Calculated properties

Ta3W [Immm]; AM05; atomic volume 17 A^3/atom
RuV [No. 65]; GGA-PBEsol; atomic volume 13 A^3/atom; vs experiment: RuV (Pm-3m): volume = 13.37 Å³/atom (diffraction)
Ag4In2La [No. 139]; PET-MAD-S 1.6 (machine-learned potential); bulk modulus B 70 GPa
SBr [Aea2], at 2 GPa; MS0; calculated direct band gap 2.739 eV
silver metaborate [No. 12]; MVS; harmonic mean of the directional hole effective masses 2.033 m_e
AlNaSe2 [No. 15], +1.6% (001) biaxial strain; HISS; softest optical mode frequency at q = 0 (negative if unstable) 59.14 1/cm
Ag4PdSn [No. 12]; GGA-PBEsol; softest optical mode frequency at q = 0 (negative if unstable) 75.76 1/cm
tetragonal zircon BiVO4 [I41/amd], +1.6% biaxial strain in the (001) plane; r²SCAN (remark: without LO-TO splitting); maximum zone-center phonon frequency (no LO-TO splitting) 864 1/cm; vs experiment: unstrained BiVO4 (I41/amd): highest zone-centre phonon = 858 cm⁻¹ (Raman)
moissanite-6H (silicon carbide), external pressure of 5 GPa; GGA-PBEsol (remark: without LO-TO splitting); maximum zone-center phonon frequency (no LO-TO splitting) 953 1/cm; vs experiment: SiC (3-layer polytype, F-43m) at ambient pressure: highest zone-centre phonon = 795 cm⁻¹ (Raman)
Hf3S5Se [No. 146]; rev-vdW-DF2; harmonic mean of the directional hole effective masses 0.729 m_e
ordered In0.75Ga0.25P0.25Sb0.75 [No. 160], external pressure of 2 GPa; r2SCAN+D4; N(E) within ~0.2 eV of E_F 0.028 states/eV per atom
CuRuTi2 [No. 225], in the unit cell of RuCuAl2; LDA; N(E) within ~0.2 eV of E_F 0.745 states/eV per atom; average Fermi velocity 3.579 10⁵ m/s